At the DFT-r2SCAN level, Lu1 O4 Ta1 (space group P2/c) (uniaxial strain ∥ [010]: +2.4%) shows a volume per atom of 12.1 Å^3/atom. Experimentally, unstrained Lu1 O4 Ta1 (P2/c) has a volume of 11.92 Å³/atom (diffraction).